## Mo2Nb [Fd-3m]
DFT (r2SCAN) results
crystal density: 9.223 g/cm3
mean nearest-neighbour distance: 2.778 Å
length of lattice vector a: 7.430 Å
average nearest-neighbor distance at the 6-coordinate Mo site: 2.627 Å

## zircon scandium orthovanadate
DFT (PBEsol) results
crystal density: 3.815 g/cm3
mean nearest-neighbour distance: 1.772 Å
length of lattice vector a: 6.770 Å
length of lattice vector c: 6.074 Å
average nearest-neighbor distance at the 8-coordinate Sc site: 2.234 Å
observed: density 3600 kg/m³, or 3.6 g/cm³, a = 6.779, c = 6.132 Å (powder X-ray diffraction)

## SSeTe2Zr2 [P3m1]
r²SCAN+D3(BJ) results
crystal density: 5.562 g/cm3
mean nearest-neighbour distance: 2.772 Å
length of lattice vector a: 3.763 Å
length of lattice vector c: 13.36 Å
average nearest-neighbor distance at the 6-coordinate Zr site: 2.785 Å

## As2Ni2Sr [I4/mmm]
DFT (r2SCAN) results
crystal density: 6.488 g/cm3
mean nearest-neighbour distance: 2.532 Å
length of lattice vector a: 4.088 Å
length of lattice vector c: 10.87 Å
average nearest-neighbor distance at the 4-coordinate Ni site: 2.342 Å
observed: a = 4.137, c = 10.188 Å (ThCr2Si2-type tetragonal, single crystal, 124 K, single-crystal x-ray diffraction)

## BaMn2P2 [P-3m1]
DFT (PBEsol) results
crystal density: 5.566 g/cm3
mean nearest-neighbour distance: 2.420 Å
length of lattice vector a: 3.761 Å
length of lattice vector c: 7.531 Å
average nearest-neighbor distance at the 6-coordinate Ba site: 3.171 Å

## LuCu4In [F-43m], +2.4% biaxial strain in the (001) plane
DFT (r2SCAN) results
crystal density: 9.806 g/cm3
mean nearest-neighbour distance: 2.641 Å
distance from lutetium to the closest atom in its first coordination shell: 2.929 Å
longest Lu–neighbour distance in the first coordination sphere: 3.106 Å
strain component in the direction normal to (001): -2.051 %

## CaGe3Mg [Pmn21]
DFT (r2SCAN) results
crystal density: 3.823 g/cm3
mean nearest-neighbour distance: 2.621 Å
length of lattice vector a: 4.305 Å
lattice parameter b: 8.289 Å
length of lattice vector c: 6.872 Å
average distance from the Ge site to its first coordination shell: 2.506 Å

## BaCa3Ge8 [R32]
DFT (r2SCAN) results
crystal density: 4.694 g/cm3
mean nearest-neighbour distance: 2.712 Å
length of lattice vector a: 9.538 Å
length of lattice vector c: 11.29 Å
average nearest-neighbor distance at the 3-coordinate Ge site: 2.491 Å

## CaS4W [I41/a]
DFT (r2SCAN) results
crystal density: 3.993 g/cm3
mean nearest-neighbour distance: 2.324 Å
length of lattice vector a: 6.227 Å
length of lattice vector c: 15.11 Å
average distance from the S site to its first coordination shell: 2.198 Å

## HfPd2Zr [Pmmm]
DFT (PBEsol) results
crystal density: 11.16 g/cm3
mean nearest-neighbour distance: 2.819 Å
length of lattice vector a: 3.125 Å
lattice parameter b: 3.280 Å
length of lattice vector c: 7.001 Å
average nearest-neighbor distance at the 12-coordinate Pd site: 2.971 Å

## BaSrCaF6 [Imm2]
DFT (r2SCAN) results
crystal density: 4.267 g/cm3
mean nearest-neighbour distance: 2.438 Å
length of lattice vector a: 4.118 Å
lattice parameter b: 5.858 Å
length of lattice vector c: 12.23 Å
average nearest-neighbor distance around Ba (CN = 8): 2.624 Å

## half-Heusler HfPtGe [F-43m], +3.6% uniaxial strain along [001]
DFT (r2SCAN) results
crystal density: 12.70 g/cm3
mean nearest-neighbour distance: 2.668 Å
distance from platinum to the closest atom in its first coordination shell: 2.668 Å
longest Pt–neighbour distance in the first coordination sphere: 2.668 Å
strain averaged over the two transverse directions: -1.280 %

## Cs2ZnCl4 [I4/mmm]
DFT (r2SCAN) results
crystal density: 3.604 g/cm3
mean nearest-neighbour distance: 2.752 Å
length of lattice vector a: 5.123 Å
length of lattice vector c: 16.61 Å
average nearest-neighbor distance at the 6-coordinate Zn site: 2.504 Å
observed: Cs2ZnCl4 (Pnma): density 3.329 g/cm³ (pycnometry)

## Al6Co2IrTi3 [Cmmm]
DFT (r2SCAN) results
crystal density: 6.054 g/cm3
mean nearest-neighbour distance: 2.554 Å
length of lattice vector a: 4.027 Å
lattice parameter b: 12.08 Å
length of lattice vector c: 6.945 Å
average nearest-neighbor distance around Co (CN = 8): 2.486 Å

## Sr3Sc2O7 [I4/mmm]
DFT (r2SCAN) results
crystal density: 4.445 g/cm3
mean nearest-neighbour distance: 2.187 Å
length of lattice vector a: 4.091 Å
length of lattice vector c: 20.74 Å
average distance from the Sr site to its first coordination shell: 2.814 Å

## AlCoTa [Imma]
DFT (r2SCAN) results
crystal density: 10.80 g/cm3
mean nearest-neighbour distance: 2.533 Å
length of lattice vector a: 4.923 Å
lattice parameter b: 4.977 Å
length of lattice vector c: 6.698 Å
average nearest-neighbor distance at the 6-coordinate Co site: 2.435 Å